Calculated properties

According to DFT (r2SCAN), Sr3Y2Ge3O12 (space group Ia-3d) has a bulk modulus B_0 of 113 GPa.
At the DFT (r2SCAN) level, Nb4AlSb2 (space group I4/mcm) shows a bulk modulus B_0 of 127 GPa.
According to DFT-PBEsol, BaPd3Cu2 (space group P6/mmm) has a bulk modulus B_0 of 113 GPa.
According to DFT (r2SCAN), Zr15O29(TeO3) (space group P1) has a bulk modulus B_0 of 193 GPa.
According to DFT (r2SCAN), Mn2FeCoP2 (space group Pmc21) has a bulk modulus B_0 of 154 GPa.
At the DFT (r2SCAN) level, Lu4(Te4O10)(SO4)4 (space group P-1) shows a bulk modulus B_0 of 31 GPa.
According to r2SCAN+U+rVV10, orthorhombic CaVO3 has a bulk modulus B_0 of 191 GPa.
At the r2SCAN+D4 level, Pt2Bi3Te (space group P-3m1) shows a bulk modulus B_0 of 53 GPa.
According to DFT (r2SCAN), CoRu6Ga (space group P4/mmm) has a bulk modulus B_0 of 276 GPa.
At the DFT (r2SCAN) level, Cs3Sr2Cl7 (space group I4/mmm) shows a bulk modulus B_0 of 19 GPa.
According to DFT-PBEsol, LaCo2As2 (space group I4/mmm) has a bulk modulus B_0 of 111 GPa.
As measured, Ga2Se3 (Cc) has a bulk modulus of 51 GPa (powder, high-pressure X-ray diffraction). According to DFT (r2SCAN), β-Ga2Se3 (space group Cc) has a bulk modulus B_0 of 34 GPa.
At the DFT (r2SCAN) level, LiYB (space group Cmcm) shows a bulk modulus B_0 of 33 GPa.
According to DFT (r2SCAN), YZrGa3 (space group Cmcm) has a bulk modulus B_0 of 96 GPa.
At the r2SCAN+rVV10 level, Pt3Sb4Se2 (space group P31m) shows a bulk modulus B_0 of 68 GPa.
According to r2SCAN+rVV10, Sc5PS4 (space group Immm) has a bulk modulus B_0 of 108 GPa.
At the DFT (r2SCAN) level, AuSn7Ge16O48 (space group C2) shows a bulk modulus B_0 of 77 GPa.
According to DFT (r2SCAN), HoZr3Ir2 (space group Fd-3m) has a bulk modulus B_0 of 114 GPa.
According to DFT (r2SCAN), Co7Ni2 (space group P-31m) has a bulk modulus B_0 of 217 GPa.
At the DFT (r2SCAN) level, Y5Si2Sb2 (space group Cmce) shows a bulk modulus B_0 of 63 GPa.
At the r2SCAN+rVV10 level, CsMgCl3 (cesium magnesium chloride) (space group P6_3/mmc) shows a bulk modulus B_0 of 20 GPa.
At the DFT (r2SCAN) level, RbMnO2 (space group P-1) shows a bulk modulus B_0 of 53 GPa.
At the DFT (r2SCAN) level, MgNi7S16 (space group R-3) shows a bulk modulus B_0 of 89 GPa.
At the DFT (r2SCAN) level, Cu2ZnIn2S5 (space group Cm) shows a bulk modulus B_0 of 74 GPa.